First-principles data

1. MgFe2O4 (Imma): HSE06 (remark: without LO-TO splitting) highest zone-center phonon frequency 717 cm-1
2. C15 Fe₂Zr (#227): rev-vdW-DF2 bulk modulus 163 GPa; vs observed: bulk modulus = 148.2 GPa (longitudinal and transverse sound velocities)
3. C14 Al₂Zr: LDA volume 16.9 Å³/atom
4. CdSb-type ZnAs: HSE06 calculated band gap 0.90 eV; vs observed: band gap = 0.9 eV (diffuse reflectance)
5. IrCr₃ (#223): PBE+D3 longitudinal speed of sound 5.76 km/s, transverse speed of sound 3.12 km/s, Debye temperature 446 K; vs observed: Debye temperature = 449 K (calorimetric, specific heat)
6. Cs2CO3 (P21/c): HSE06 volume 21.9 Å³/atom; vs observed: volume = 21.21 Å³/atom (diffraction)
7. cubic In₂O₃: r2SCAN volume 13.1 Å³/atom; vs observed: volume = 12.94 Å³/atom (diffraction)
8. rock-salt BaS (Fm-3m): revPBE+D3 (remark: of the electrons alone, at long wavelengths) refractive index 2.18, birefringence 0.000; vs observed: refractive index = 2.155 (B1, rock salt, at 589 nm)
9. hexagonal AlCe₃: vdW-DF3-opt2 volume 24.9 Å³/atom; vs observed: volume = 29.27 Å³/atom (diffraction)
10. RuO₂ (#136): r²SCANh spin moment of Ru 1.03 μB
11. Cu (Fm-3m): LDA isotropic shear modulus 64.4 GPa, isotropic Young's modulus 173 GPa, isotropic Poisson's ratio 0.348, elastic constant C11 234 GPa, elastic constant C12 168 GPa, elastic constant C13 168 GPa; vs observed: shear modulus = 47 GPa (298 K), Young's modulus = 117 GPa (hard temper), Poisson's ratio = 0.34 (fcc, 298 K), C11 = 168 GPa (single crystal, 300 K), C12 = 122 GPa
12. hexagonal Na3Sb (P63/mmc): rVV10 formation energy -0.46 eV/atom; vs observed: formation enthalpy = -200 kJ/mol (298 K, thermochemical tables)
13. HgIn2Se4 (I-4), on the r2SCAN+rVV10 structure: evGW0 calculated least direct gap 1.73 eV; vs observed: band gap = 1.58 eV (experimental column of Table 2)
14. LiMgPO4 (Pnma): PBE+D3 calculated least direct gap 5.67 eV
15. Ba2InSbSe5 (Cmc21): HSE06+D3 formation energy -1.40 eV/atom
16. inverse spinel Ga₂CoO₄ (#74): r²SCAN+rVV10 volume 10.1 Å³/atom
17. Cs₂TeI₆ (#225), geometry: r2SCAN-rVV10: evGW0 calculated band gap 2.38 eV; vs observed: optical gap = 1.59 eV (approximate, UV-visible diffuse reflectance)
18. marcasite-type RuP₂ (#58): rev-vdW-DF2 calculated band gap 0.49 eV; vs observed: optical gap = 0.8 eV (single crystal, 298 K, contains 0.85 wt% Sn from flux, optical absorption edge)
19. Mo3Sb7 (Im-3m): optB88-vdW spin moment of Mo 0.00 μB
20. TlSe-type InTlTe₂: RPBE volume 37.9 Å³/atom; vs observed: volume = 32.38 Å³/atom (diffraction)
21. CsCl-type TlCl: r²SCAN0 (remark: of the electrons alone, at long wavelengths) refractive index 2.14, birefringence 0.000; vs observed: refractive index = 2.193 (single crystal)
22. Ni: revPBE longitudinal speed of sound 5.92 km/s, transverse speed of sound 3.23 km/s, Debye temperature 476 K; vs observed: longitudinal speed of sound = 5.63 km/s (polycrystal, 293 K), transverse speed of sound = 3080 m/s (fcc), Debye temperature = 375 K (fcc, mean value)
23. Al₂Co₃Si₃O₁₂ (#230): r²SCANh isotropic shear modulus 97.1 GPa, isotropic Young's modulus 249 GPa, isotropic Poisson's ratio 0.284, elastic constant C11 326 GPa, elastic constant C12 125 GPa, elastic constant C13 125 GPa
24. PtSe₂ (#164): revPBE (remark: it relaxed far from the starting structure) formation energy -0.38 eV/atom
25. rock-salt BaSe (Fm-3m): r²SCAN-L lattice constant a 6.622 Å; vs observed: a = 6.59 Å (powder, X-ray diffraction)
26. monoclinic Ga₂O₃, at the r2SCAN geometry: RPA formation energy -2.15 eV/atom; vs observed: formation enthalpy = -1080 kJ/mol (298 K)
27. LaVO4 (P21/c): MS2 volume 13.8 Å³/atom; vs observed: volume = 13.90 Å³/atom (293 K, diffraction)
28. CrSb2 (Pnnm): BEEF-vdW longitudinal speed of sound 4.05 km/s, transverse speed of sound 2.44 km/s, Debye temperature 276 K; vs observed: Debye temperature = 291.1 K (single crystal, calorimetric, T^3 fit of low-temperature heat capacity)
29. VPbO₃Cl (#62): optB88-vdW volume 16.1 Å³/atom
30. ferroelectric NaNO₂: vdW-DF3-opt2 lattice constant a 3.491 Å, lattice constant b 5.416 Å, lattice constant c 5.519 Å; vs observed: a = 3.502, b = 5.379, c = 5.521 Å (30 K, diffraction, on the paper's own axes)
31. LaIr2 (Fd-3m): BLYP volume 20.4 Å³/atom; vs observed: volume = 18.92 Å³/atom (diffraction)
32. Ta₂K₃AsSe₁₁ (#9): r²SCAN+rVV10, corrected for spin-orbit coupling formation energy -0.84 eV/atom